crystal, symmetry, system, functional, remark, result, experiment
InAlO3, R-3c, -, DFT (PBEsol), -, hole conductivity effective mass (directional harmonic mean) 1.775 mₑ; G_VRH 76.41 GPa; aggregate Young's modulus Y (VRH) 202.9 GPa; elastic stiffness constant C11 328.9 GPa; elastic stiffness constant C12 228.9 GPa; elastic stiffness constant C13 95.46 GPa, -
NbMoS4, -, "Bi replacing Mo (BiMo) in a sheet, biaxial strain ε_∥ = -1%, Bi doping level 25%", rSCAN, -, DOS near E_F (about ±0.4 eV) 0.312 states/eV per atom, -
(11-20)-oriented CdZnSeTe surface, "R3m, rhombohedral", 19.7-Å-thick slab, HSE06@PBE, -, EA 4.18 eV, -
ordered Ge0.75Si0.25, "R-3m, rhombohedral", "neutral Si antisite on the Ge site (SiGe) (site 1 of 3), Si-rich limit, 72-atom supercell", DFT (LDA), doubtful: it includes the strain energy of another functional's geometry, formation energy E_f 0.12 eV, -
ordered Al0.2Sc0.8N, "R-3m, rhombohedral", "neutral interstitial O (O(i)), 40-atom simulation cell", DFT (r2SCAN), -, maximum host-atom displacement 0.406 Å, -
MgCdSe2, R3m, "(11-20) surface, 4.3 Å film", WC, doubtful: it includes the strain energy of another functional's geometry, surface energy 0.35 J/m2, -
LiAsF6, "R-3, rhombohedral", "Sn replacing As (SnAs), sublattice concentration 1/4", WC, -, M_tot per cell 1 Bohr magnetons; largest local magnetic moment (spin contribution) 0.126 Bohr magnetons, -
SnGe4SiN8, "C2/m, monoclinic", -, DFT (LDA), -, computed largest energy gap near the Fermi level 1.448 eV; computed gap between the highest occupied and lowest unoccupied levels 1.448 eV, -
Nb5Te4, "I4/m, tetragonal", -, DFT (PBEsol), -, DOS near E_F (about ±0.4 eV) 0.617 states/eV per atom, -
GeSi5C6, "P3m1, trigonal", -, HSE06@PBE, -, computed largest energy gap near the Fermi level 2.592 eV; computed gap between the highest occupied and lowest unoccupied levels 2.592 eV, -
YCI, "C2/m, monoclinic", -, r²SCAN+rVV10, -, DOS near E_F (about ±0.2 eV) 0.290 states/eV per atom, -
Ti4Sb3, "I-43d, cubic", "Sn replacing Sb (SnSb), sublattice concentration 1/12", optB88-vdW, -, DOS near E_F (about ±0.4 eV) 0.915 states/eV per atom, -
D019 Fe3Ge, "P63/mmc, hexagonal", -, DFT (PBEsol), -, DOS near E_F (about ±0.2 eV) 0.703 states/eV per atom; degree of spin polarisation around E_F -27.01 %; largest local magnetic moment (spin contribution) 2.079 Bohr magnetons, "ordered moment = 2 μB (hexagonal kagome, Mn3Sn type, for Fe)"
GeSi5, Imm2, "(010) surface, 11.6 Å film, hydrogen-capped", HSE06@PBE, -, computed min. direct gap 1.554 eV, -
(0001)-oriented MgAl2 surface, "P-3m1, trigonal", 21.5-Å-thick slab, rSCAN, -, DOS near E_F (about ±0.2 eV) 0.412 states/eV per atom, -
Sc2YGaN4, Pmmm, -, DFT (PBEsol), -, hole conductivity effective mass (directional harmonic mean) 0.347 mₑ, -